Computed values

Formula	Space group	Case	measured	Functional	Remark	Result
ordered Hf0.5Zr0.5	P-6m2	+1% equibiaxial strain in (0001)	-	PBEsol	-	near-Fermi-level density of states (DOS, window half-width ≈ 0.2 eV) 0.896 states/eV per atom; mean magnitude of the group velocity on the Fermi surface 3.085 10⁵ m/s; total energy per atom referenced to zero strain 2.441 meV/atom; half-trace of the in-plane stress tensor (compression negative) 1.752 GPa
ordered Sn2.5Ge0.5C2	R3m	-	-	r2SCAN	-	near-Fermi-level density of states (DOS, window half-width ≈ 0.2 eV) 0.176 states/eV per atom
TaTi4C5	I4/mmm	+1.6% equibiaxial strain in (100)	-	PBEsol	-	near-Fermi-level density of states (DOS, window half-width ≈ 0.2 eV) 0.227 states/eV per atom
CuGaAl	Fmmm	-	-	PBE	-	near-Fermi-level density of states (DOS, window half-width ≈ 0.2 eV) 0.321 states/eV per atom
W2MoSi6	C2/m	-	-	LAK	doubtful	near-Fermi-level density of states (DOS, window half-width ≈ 0.2 eV) 0.063 states/eV per atom
InGaNAs	R3m	-	-	PBEsol	-	near-Fermi-level density of states (DOS, window half-width ≈ 0.2 eV) 0.327 states/eV per atom
TaVCrC	P-3m1	-	-	WC	-	near-Fermi-level density of states (DOS, window half-width ≈ 0.2 eV) 0.728 states/eV per atom
RuNi	P4/mmm	keeping the RuIr lattice	-	MS2	-	near-Fermi-level density of states (DOS, window half-width ≈ 0.2 eV) 1.457 states/eV per atom; mean magnitude of the group velocity on the Fermi surface 3.114 10⁵ m/s; spin polarization around the Fermi energy 10.41 %; maximum site-projected spin moment 0.677 μB
TiWO4	Cmmm	on the lattice of TiVO4	-	AM05	-	near-Fermi-level density of states (DOS, window half-width ≈ 0.2 eV) 0.617 states/eV per atom
Ni3Zn3Ge2	Pmm2	applied [001]–[010] shear of +2.25%	-	PBEsol	-	near-Fermi-level density of states (DOS, window half-width ≈ 0.2 eV) 0.388 states/eV per atom; total energy per atom referenced to zero strain 0.988 meV/atom; shear component of the stress tensor 1.092 GPa
Hf4VN5	R-3m	-	-	TPSS	-	near-Fermi-level density of states (DOS, window half-width ≈ 0.2 eV) 0.406 states/eV per atom
FeAs	P63/mmc	on the lattice of FeSb	unstrained FeAs (MnP type, Pnma): ordered moment 0.5 μB (for Fe, double helix magnetic order)	WC	-	near-Fermi-level density of states (DOS, window half-width ≈ 0.2 eV) 1.226 states/eV per atom; mean magnitude of the group velocity on the Fermi surface 2.563 10⁵ m/s; spin polarization around the Fermi energy -47.29 %; maximum site-projected spin moment 2.086 μB
tungsten mononitride	I4/mmm	-	-	r2SCAN+rVV10	-	near-Fermi-level density of states (DOS, window half-width ≈ 0.2 eV) 0.384 states/eV per atom; mean magnitude of the group velocity on the Fermi surface 3.734 10⁵ m/s
SnSeTe	-	two-dimensional crystal	-	r2SCAN	-	near-Fermi-level density of states (DOS, window half-width ≈ 0.2 eV) 0.610 states/eV per atom
GeSi4C	P3m1	+2% equibiaxial strain in (0001), other strain components zero	-	vdW-DF-cx	-	near-Fermi-level density of states (DOS, window half-width ≈ 0.2 eV) 0.112 states/eV per atom
B2 RuZr	Pm-3m	-	melting point 2100 °C (CsCl type)	PBEsol	-	near-Fermi-level density of states (DOS, window half-width ≈ 0.2 eV) 0.307 states/eV per atom; mean magnitude of the group velocity on the Fermi surface 6.941 10⁵ m/s; melting point 2298 K
NbWS4	P-6m2	+1% biaxial strain in the (0001) plane	-	PBE	-	near-Fermi-level density of states (DOS, window half-width ≈ 0.2 eV) 0.433 states/eV per atom
ordered Ge0.5Si2Sn0.5C2	Imm2	+2% equibiaxial strain in (001)	-	GFN1-xTB (tight binding)	-	near-Fermi-level density of states (DOS, window half-width ≈ 0.2 eV) 0.188 states/eV per atom; total energy per atom referenced to zero strain 8.197 meV/atom; half-trace of the in-plane stress tensor (compression negative) 4.902 GPa
Ga3Ge2	R-3m	-	-	rev-vdW-DF2	-	near-Fermi-level density of states (DOS, window half-width ≈ 0.2 eV) 0.448 states/eV per atom
PtNi5	P2/m	-	-	LDA	-	near-Fermi-level density of states (DOS, window half-width ≈ 0.2 eV) 1.751 states/eV per atom; spin polarization around the Fermi energy -74.47 %; maximum site-projected spin moment 0.740 μB
MnCoGe	P63/mmc	+2% equibiaxial strain in (0001), other strain components zero	MnCoGe (hexagonal Ni2In-type, P63/mmc): ordered moment 2.4 μB (for Mn, NMR)	LDA	-	near-Fermi-level density of states (DOS, window half-width ≈ 0.2 eV) 0.730 states/eV per atom; spin polarization around the Fermi energy -8.35 %; maximum site-projected spin moment 2.981 μB
Heusler MnNi2Ge	Fm-3m	-	-	LDA	-	near-Fermi-level density of states (DOS, window half-width ≈ 0.2 eV) 0.674 states/eV per atom; mean magnitude of the group velocity on the Fermi surface 3.862 10⁵ m/s; spin polarization around the Fermi energy -25.55 %; maximum site-projected spin moment 3.092 μB
B2 RuTi	-	-	-	PBEsol	-	near-Fermi-level density of states (DOS, window half-width ≈ 0.2 eV) 0.263 states/eV per atom; mean magnitude of the group velocity on the Fermi surface 6.907 10⁵ m/s; direction-averaged ωp 4.981 eV; bulk resistivity × MFP, directional mean 14.47 10⁻¹⁶ Ω m²
Ge3C	P-4m2	-	-	revPBE	doubtful	near-Fermi-level density of states (DOS, window half-width ≈ 0.2 eV) 0.101 states/eV per atom